- Cr3OsO6F2 (#18): r²SCAN+rVV10 bulk modulus 204 GPa
- ScVIr5SnB2 (Pmc21): DFT (r2SCAN) bulk modulus 246 GPa
- Ce2Co3Al (#166): DFT (r2SCAN) bulk modulus 106 GPa
- MoBe4C3 (#194): DFT (r2SCAN) bulk modulus 251 GPa
- AlBO3 (C2/c): DFT (r2SCAN) bulk modulus 233 GPa [measured: AlBO3 (R-3c): bulk modulus = 207.2 GPa (synchrotron powder XRD in a diamond anvil cell at room temperature)]
- BiGaO3 (#15): DFT (r2SCAN) bulk modulus 123 GPa
- Zr12Co4C11N (Pmmm): DFT-PBEsol bulk modulus 215 GPa
- MgZn3S4 (C2): DFT (r2SCAN) bulk modulus 80 GPa